DFT results

DFT-PBE run on tetragonal BaO3Ti finished: average electronic part of the relative permittivity = 6.181, directionally averaged long-wavelength refractive index = 2.486, extraordinary minus ordinary refractive index = -0.130; vs measured: electronic permittivity 5.76 (square of refractive index), refractive index 2.4 (perovskite), size of the birefringence 0.097 (single crystal, at 450 nm)
DFT-r2SCAN run on F2Sn (P41212), (110)-plane biaxial strain: -1% finished: average electronic part of the relative permittivity = 3.127, directionally averaged long-wavelength refractive index = 1.768
DFT-PBE run on marcasite-type OsP2 (Pnnm) (remark: doubtful) finished: average electronic part of the relative permittivity = 18.18
DFT-PBE run on RbF (Pm-3m) finished: average electronic part of the relative permittivity = 2.267, directionally averaged long-wavelength refractive index = 1.506, extraordinary minus ordinary refractive index = 0.000; vs measured: RbF (Fm-3m): refractive index 1.394 (at 750 nm); RbF (rocksalt, Fm-3m): electronic permittivity 1.86 (long-wavelength electronic)
DFT (LDA) run on AlGa2N4Sc (P-42m), at 16 gigapascals finished: average electronic part of the relative permittivity = 5.824
DFT (LDA) run on zincblende GaN finished: average electronic part of the relative permittivity = 5.731, directionally averaged long-wavelength refractive index = 2.394, extraordinary minus ordinary refractive index = 0.000; vs measured: electronic permittivity 5.3 (zincblende, 300 K), refractive index 2.5 (zincblende, at 413 nm)
DFT-PBEsol run on HInO2 (Pnnm), at the lattice parameters of HGaO2 finished: average electronic part of the relative permittivity = 3.887, directionally averaged long-wavelength refractive index = 1.972
PBE+D3(BJ) run on S3Zr (P21/m) (remark: doubtful) finished: average electronic part of the relative permittivity = 8.022, directionally averaged long-wavelength refractive index = 2.832
PBE+D3 run on CdTe (remark: doubtful) finished: average electronic part of the relative permittivity = 8.861, directionally averaged long-wavelength refractive index = 2.977; vs measured: electronic permittivity 7.2 (cubic), refractive index 2.6 (approximate)
DFT-PBEsol run on MgO3Zn2 (P3m1) (remark: doubtful) finished: average electronic part of the relative permittivity = 4.325, directionally averaged long-wavelength refractive index = 2.080
DFT-PBEsol run on GaAl2As2Sb (Imm2) (remark: doubtful) finished: average electronic part of the relative permittivity = 11.99
DFT-PBEsol run on N4Zr3 (Fd-3m) (remark: doubtful) finished: average electronic part of the relative permittivity = 11.04, directionally averaged long-wavelength refractive index = 3.323; vs measured: N4Zr3 (phase not stated): refractive index 3.2
DFT-PBEsol run on GeN2Zn (R-3m) (remark: doubtful) finished: average electronic part of the relative permittivity = 8.639, directionally averaged long-wavelength refractive index = 2.939; vs measured: GeN2Zn (alloy, P63mc): refractive index 2.35 (film, at 632.8 nm, rutile prism coupling)
DFT-PBE run on B3 AgBr, (001)-plane biaxial strain: +1% (remark: doubtful) finished: average electronic part of the relative permittivity = 4.408, directionally averaged long-wavelength refractive index = 2.099; vs measured: unstrained AgBr (Fm-3m): electronic permittivity 4.6, refractive index 2.253 (at 589.3 nm)
DFT-PBE run on BaCd2P2 (P-3m1), (11-20)-plane biaxial strain: -0.5% (remark: doubtful) finished: average electronic part of the relative permittivity = 12.35, directionally averaged long-wavelength refractive index = 3.514
PBE+D3(BJ) run on Se2S (C2), -1% biaxial strain in the (001) plane (remark: doubtful) finished: average electronic part of the relative permittivity = 14.09, directionally averaged long-wavelength refractive index = 3.753
DFT-PBE run on CsCl (Pm-3m) finished: average electronic part of the relative permittivity = 2.751; vs measured: electronic permittivity 2.62
PBE+D2 run on stishovite (O2Si) (P42/mnm), -1.5% [100] uniaxial strain finished: average electronic part of the relative permittivity = 3.445; vs measured: unstrained O2Si (amorphous): electronic permittivity 2.13
DFT-r2SCAN run on zincblende GeSi finished: average electronic part of the relative permittivity = 12.95
DFT-PBEsol run on AlAsInP (Pmm2), under +4.5% shear between [100] and [001] (remark: doubtful) finished: average electronic part of the relative permittivity = 10.76, directionally averaged long-wavelength refractive index = 3.279
DFT-PBE run on Cd2MgSTe2 (Imm2) (remark: doubtful) finished: average electronic part of the relative permittivity = 7.123, directionally averaged long-wavelength refractive index = 2.669
DFT-PBE run on MgO finished: average electronic part of the relative permittivity = 3.212; vs measured: electronic permittivity 2.95 (NaCl type, infrared reflectivity oscillator fit)
DFT (LDA) run on rocksalt BaO (Fm-3m) finished: average electronic part of the relative permittivity = 4.391, directionally averaged long-wavelength refractive index = 2.095, extraordinary minus ordinary refractive index = 0.000; vs measured: electronic permittivity 3.83 (rocksalt), refractive index 1.98 (rock-salt, at 589 nm)
PBE+D3(BJ) run on AlCl3 (Pm-3m) finished: average electronic part of the relative permittivity = 3.515
DFT-PBE run on AlSb, uniaxially strained by -3% along [111], zero transverse strain (remark: doubtful) finished: average electronic part of the relative permittivity = 11.86; vs measured: unstrained AlSb (F-43m): electronic permittivity 10.24
DFT (LDA) run on K2PdF4 (P4/mmm) finished: average electronic part of the relative permittivity = 2.338, directionally averaged long-wavelength refractive index = 1.529
DFT-PBEsol run on NbCoSn (F-43m), +1.5% biaxial strain in the (001) plane, other dimensions held (remark: doubtful) finished: average electronic part of the relative permittivity = 24.53, directionally averaged long-wavelength refractive index = 4.953
DFT-PBEsol run on Ba2O6TiZr (Fm-3m), under biaxial strain of +1.6% in the (110) plane, other dimensions fixed finished: average electronic part of the relative permittivity = 5.709, directionally averaged long-wavelength refractive index = 2.389
RPBE run on AlAs2Ga (P-4m2), at the lattice parameters of GaAlP2 finished: average electronic part of the relative permittivity = 9.914
DFT-PBEsol run on As3B4Sb (Cm), (001)-plane biaxial strain: -1% (remark: doubtful) finished: average electronic part of the relative permittivity = 10.33, directionally averaged long-wavelength refractive index = 3.214
DFT-PBEsol run on Ag2S (Cmcm) (remark: doubtful) finished: average electronic part of the relative permittivity = 10.38, directionally averaged long-wavelength refractive index = 3.221; vs measured: Ag2S (P21/c): refractive index 3.55 (at 589 nm, only one index listed)
DFT-PBEsol run on F6NaSb (Fm-3m) finished: average electronic part of the relative permittivity = 1.752, directionally averaged long-wavelength refractive index = 1.323, extraordinary minus ordinary refractive index = 0.000, lowest optical-branch frequency at the BZ center (negative for an imaginary mode) = -26.08 cm⁻¹